Formula, Symmetry, System, Method, Remark, Result, measured
Ba₂SrCdTe₄, Imma, Imma order with 46% unlike pairs, HSE06, -, energy per atom referenced to the P2/m atomic arrangement 0.111 meV atom⁻¹, -
MgC₂, P4₂/mnm, +1.6% biaxial strain in the (001) plane, MS2, -, mean atomic volume 12.8 Å³ per atom, -
AgGaO2, Pna21, +1% biaxial strain in the (100) plane, B1WC, -, calculated Eg^dir 1.657 eV; median photon energy hν for optical transitions 8.380 eV, "unstrained AgGaO2 (β, cristobalite structure, Pna21): band gap 2.18 eV"
LiICl₂, P6₃/mmc, at 2 GPa, HSE06, -, mean atomic volume 25.1 Å³ per atom, -
RhCu2Al4, Cmmm, +2% biaxial strain in the (001) plane, r2SCAN, -, density of states N(E) averaged over approximately EF ± 0.2 eV 0.228 states/eV per atom; avg. in-plane stress (+ = tension) 5.329 GPa, -
Mg₅NiIn, P4/mmm, -1.5% biaxial strain in the (001) plane, PBEsol+DMFT, -, calculated bandgap energy 0.00 eV, -
Ta4IrCu3, Pmmm, -, r2SCAN, -, cell parameter a 3.844 angstrom; length of lattice vector b 3.966 angstrom; c-axis length 7.891 angstrom; D_calc 15.28 g/cc; mean nearest-neighbour distance 2.749 angstrom; shortest Ir nearest-neighbour distance 2.762 angstrom, -
NaRa₂ReO₆, Fm3̄m, -, PBEsol, -, electron effective mass 0.90 m_0, -
In4SiS4, Cc, +2% uniaxial strain along [010], GW (G0W0@PBEsol), -, calculated bandgap energy 0.90 eV, -
C₇H₅NO₅, P1̄, +0.8% biaxial strain in the (100) plane, rVV10, -, mean atomic volume 9.7 Å³ per atom, "unstrained C7H5NO5 (P-1): volume 10.21 Å³/atom (298 K, diffraction)"
TaWMo₂S₈, Cm, -2.4% biaxial strain in the (100) plane, r²SCAN+D3(BJ), -, cell parameter a 25.23 angstrom; length of lattice vector b 3.136 angstrom; c-axis length 5.435 angstrom; D_calc 6.432 g/cc; mean nearest-neighbour distance 2.396 angstrom; shortest Ta nearest-neighbour distance 2.416 angstrom, -
RuNiF₆, R3̄, -, r2SCAN, -, net magnetic moment μ 0.50 Bohr magnetons per atom, -
tetragonal Mo₅Si₃, I4/mcm, at 4 GPa, MACE-MPA-0 (machine-learned potential), -, mean atomic volume 14.1 Å³ per atom, Mo5Si3 (I4/mcm) at ambient pressure: volume 14.17 Å³/atom (diffraction)
CaCuAuGeS₄, C2, -, MN12-SX, -, calculated Eg^dir 1.026 eV, -
Ba₂Sc₃GaO₈, P3, -, HSE06, -, mean atomic volume 18.4 Å³ per atom, -
CuAgAl₂S₂Te₂, C2, P1 order with 50% unlike pairs, PBEsol, -, energy difference ΔE with respect to the P1 arrangement having 67% dissimilar-atom pairs 22.37 meV atom⁻¹, -
SnPb₂STe₂, C2/m, C2/m order, r2SCAN, -, energy per atom referenced to the Imm2 atomic arrangement 0.676 meV atom⁻¹, -
LiLuNiSi, F4̄3m, -, PBEsol, -, electron effective mass 0.67 m_0, -
K₅AgO₂Se, P4/mmm, -, r2SCAN, -, elastic constant C33 64.09 GPa; elastic constant C44 7.56 GPa; isotropic Poisson ratio (VRH) 0.304; aggregate compressional wave velocity VP 3.957 km s⁻¹; transverse sound velocity vt of the polycrystalline aggregate 2.100 km s⁻¹; θD from the mean sound velocity 229.1 K, -
Eu₃Sn₂Se₂Te₃, C2/m, -, MACE-MPA-0 (machine-learned potential), -, VRH shear modulus G 22.17 GPa; modulus of elasticity (Hill average) 55.76 GPa; isotropic Poisson ratio (VRH) 0.258; aggregate compressional wave velocity VP 3.266 km s⁻¹; transverse sound velocity vt of the polycrystalline aggregate 1.867 km s⁻¹; θD from the mean sound velocity 194.1 K, -
GaAl3P4, Pmm2, -0.75% biaxial strain in the (100) plane, GW (G0W0@r²SCAN), -, calculated bandgap energy 2.41 eV, -
rhombohedral Gd₆UO₁₂, -, -, r2SCAN, -, net magnetic moment μ 2.21 Bohr magnetons per atom, -
3R graphite (C), -, -1.2% uniaxial strain along [1-100], rev-vdW-DF2, "doubtful: the cells may differ in a second way, such as a distortion that only some of them made, so their differences needn't come from the stated change", mean lateral strain ε_lat 0.123 %, -
Ta₄Mo₂C₃, P3m1, on the lattice of Ta4Cr2C3, r²SCAN+rVV10, "doubtful: the average over energy may be far from the value at the Fermi level itself, and can even change the other way", density of states N(E) averaged over approximately EF ± 0.2 eV 0.300 states/eV per atom, -
AuGa₂Sb₃As₆, P3m1, -, r²SCAN-L, doubtful: it includes the strain energy of another functional's geometry, heat of formation 0.02 eV/atom, -
CuPtNi2Al2, Amm2, "+1.6% uniaxial strain along [001], other dimensions held", LDA, -, density of states N(E) averaged over approximately EF ± 0.2 eV 0.448 states/eV per atom, -
NbNiCo2, P4/mmm, -, PBEsol, -, mean atomic volume 11.6 Å³ per atom, -
SrAs₄O₆Br₂, I4/mmm, -, r2SCAN, -, density of states N(E) averaged over approximately EF ± 0.4 eV 0.086 states/eV per atom, -
AsTe, Fm3̄m, "+1% uniaxial strain along [001], other dimensions held", OFR2, -, density of states N(E) averaged over approximately EF ± 0.2 eV 0.507 states/eV per atom; average vF 15.12 10⁵ m/s; strain-induced change in total energy 1.044 meV atom⁻¹; uniaxial stress (tension positive) 1.464 GPa, -
HfMgTi2As2, I4mm, -, vdW-DF-C09, "doubtful: the average over energy may be far from the value at the Fermi level itself, and can even change the other way", density of states N(E) averaged over approximately EF ± 0.2 eV 0.982 states/eV per atom, -
SnGeSi₄N₈, Pm, +1% uniaxial strain along [100], GFN1-xTB (tight binding), -, orientationally averaged effective hole mass (harmonic average) 2.372 m_0; strain-induced change in total energy 0.677 meV atom⁻¹; uniaxial stress (tension positive) 1.827 GPa, -
SnPb₂S₃, P3̄m1, -, LDA, -, elastic constant C44 57.12 GPa; isotropic Poisson ratio (VRH) 0.256; aggregate compressional wave velocity VP 3.978 km s⁻¹; transverse sound velocity vt of the polycrystalline aggregate 2.278 km s⁻¹; θD from the mean sound velocity 261.0 K, -